{"formula": "FeCoPdNi", "sg": "No. 47", "case": "uniaxially strained by -2% along [100]", "measured": "unstrained Fe0.25Co0.25Ni0.25Pd0.25 (alloy, Fm-3m): saturation moment per atom 1.458 μB (50 K, isothermal magnetization curve)", "xc": "DFT (PBEsol)", "magnetization M [Bohr magnetons per atom]": 1.37}